Calculated properties

When a neutral missing nickel atom in monoclinic NiScF5 (space group C2/c) (28-atom cell, from the pure elements) is calculated with r2SCAN (remark: not the ground state; doubtful: the run may have ended in a false, metastable or unconverged electronic or spin state), the defect formation energy is 6.34 eV.

When Se substituting for Te in Mg3HgTe4 (space group P-43m) (1 in 16) is calculated with r²SCAN+SOC (remark: doubtful: it includes the strain energy of another functional's geometry), the substitution energy is -0.57 eV.

We ran PBEsol on LaNiO3 (space group R-3c) (remark: doubtful) and found that its volume is 10.9 Å³/atom. Experimentally, it has a volume of 11.25 Å³/atom (diffraction).

We ran r2SCAN on an aluminum substitutional on cobalt in tetragonal NiCo2Ir (space group P4/mmm) (1 in 16) and found that its lattice constant a is 3.609 Å, its lattice constant c is 3.655 Å, its mean distance from the doped site to its 12 nearest neighbours is 2.591 Å and its change in volume per atom is 0.429 %.

When rhombohedral BiCoLa3 (space group R-3m) is calculated with MACE-MPA-0 (machine-learned potential), the volume is 29.8 Å³/atom.

When trigonal Al2CeGe2 (space group P-3m1) is calculated with PBEsol, the density of states within about 0.4 eV of the Fermi level is 1.749 states/eV per atom, the spin polarisation near the Fermi level is 54.68 % and the largest spin moment on one atom is 0.723 μB.

When the (100) surface plane of monoclinic CoRuSi2 (space group P21) (9.1 Å film) is calculated with LDA, the calculated band gap is 0.00 eV.

When the (100) surface plane of orthorhombic Sc2S2Se (space group Immm) (11.1 Å film) is calculated with HSE12s, the ionization energy is 5.66 eV.

We ran r2SCAN on a (010) film of RuTa (about 10 Å thick, with Ni for the outermost Ru) and found that its density of states within about 0.2 eV of the Fermi level is 1.146 states/eV per atom.

When a phosphorus substitutional on carbon (site 2 of 2) in 4H-SiC (space group P63mc) (1 in 16) is calculated with r2SCAN, the lattice constant a is 3.114 Å, the lattice constant c is 10.21 Å, the mean distance from the doped site to its 4 nearest neighbours is 2.169 Å and the change in volume per atom is 3.845 %.

When the (100) surface plane of monoclinic Co7V3 (space group C2/m) (18.6 Å film) is calculated with r²SCAN+rVV10 (remark: doubtful: the cells may be in different spin or electronic states, so their differences needn't come from the stated change), the work function is 4.09 eV.

When the (11-20) surface plane of rhombohedral Cu2NiRh (space group R-3m) (3.9 Å film) is calculated with r2SCAN, the density of states within about 0.2 eV of the Fermi level is 0.822 states/eV per atom, the spin polarisation near the Fermi level is -39.28 % and the largest spin moment on one atom is 0.815 μB.

We ran SevenNet-0 (machine-learned potential) on monoclinic AlAgLiSrSe4 (space group C2) and found that its volume is 25.5 Å³/atom.

When the (100) surface plane of orthorhombic KIO2F2 (space group Pca21) (12.4 Å film) is calculated with r2SCAN, the surface energy is 0.26 J/m2.

We ran r2SCAN on monoclinic Zn2Mg3CdO6 (space group Cm) and found that its energy of mixing from CdZn5O6 and CdMg5O6 in the Cm structure is -4.657 meV/atom.

When a neutral selenium-on-rhodium antisite in rhombohedral Rh6LaSe8 (space group R-3) (30-atom cell) is calculated with r²SCAN+SOC, the density of states within about 0.4 eV of the Fermi level is 0.411 states/eV per atom.

We ran PET-OMAD-S (machine-learned potential) on Ti2VN3 (space group P21/m) and found that its energy of formation is -1.70 eV/atom.

When tetragonal Sn3Ru4Sc (space group I4/mmm) is calculated with HSE06, the density of states within about 0.2 eV of the Fermi level is 0.148 states/eV per atom.

We ran HSE06 on Cd substituting for Zn in YHfZn2 (space group P4/mmm) (1 in 16) and found that its substitution energy is 0.36 eV.

We ran rVV10 on a neutral missing silver atom in trigonal GaAg2Mg6 (space group P-3m1) (36-atom cell) and found that its density of states within about 0.4 eV of the Fermi level is 0.322 states/eV per atom.

We ran r2SCAN on the (001) surface plane of tetragonal TiHfSi (space group P4/nmm) (14.5 Å film) and found that its work function is 3.34 eV.

When triclinic Ba2Sb2As3P (space group P1) is calculated with LAK, the density of states within about 0.4 eV of the Fermi level is 0.052 states/eV per atom.

When a neutral Pd-on-Sc antisite in Mg2Sc3Pd3 (space group P63/mcm) (32-atom cell) is calculated with r²SCAN+SOC, the density of states within about 0.4 eV of the Fermi level is 0.652 states/eV per atom.

When the (010) surface plane of laurionite-type HPbOI (8.3 Å film) is calculated with PBEsol, the surface energy is 0.26 J/m2.

We ran PET-OMat-S (machine-learned potential) on the (001) surface of BaHfS3 (space group Pnma) (3.5 Å film) and found that its surface energy is 0.82 J/m2.

We ran TM on neutral hydrogen at an interstitial site in tetragonal AuPdCa2 (space group P4/mmm) (32-atom cell) and found that its density of states within about 0.4 eV of the Fermi level is 0.475 states/eV per atom.

We ran PET-OMAD-S (machine-learned potential) on tetragonal Zn6AuAg3Rh2 (space group I4mm) and found that its shear modulus (Hill average) is 41.24 GPa, its Young's modulus (Hill average) is 111.7 GPa, its highest zone-centre vibration of the computed cell is 239.1 cm⁻¹, its energy of mixing from RhAu2Zn3 and RhAg2Zn3 in the P4/mmm structure is -6.222 meV/atom, its Poisson's ratio (Hill average) is 0.353 and its longitudinal speed of sound in a polycrystal is 4.126 km/s.

We ran GFN1-xTB (tight binding) on an indium substitutional on tin in monoclinic SnGe7 (space group C2/m) (1 in 4) and found that its density of states within about 0.4 eV of the Fermi level is 0.146 states/eV per atom.

When a sheet of rhombohedral SiBiTe3 (space group R-3) (2 layers) is calculated with sX-LDA, the calculated smallest direct gap is 1.543 eV. Measurements on bulk SiBiTe3 (R-3) find a band gap of 0.25 eV (infrared absorption edge).

We ran r2SCAN on C substituting for N (site 1 of 3) in YScN2 (space group C2) (1 in 24) and found that its substitution energy is 4.18 eV.

We ran rev-vdW-DF2 on the (10-10) surface plane of hexagonal TiPo (space group P63/mmc) (12.9 Å film) and found that its density of states within about 0.2 eV of the Fermi level is 1.102 states/eV per atom.

When the (11-20) surface of InScO3 (space group R3m) (3.4 Å film) is calculated with PBEsol, the surface energy is 1.06 J/m2.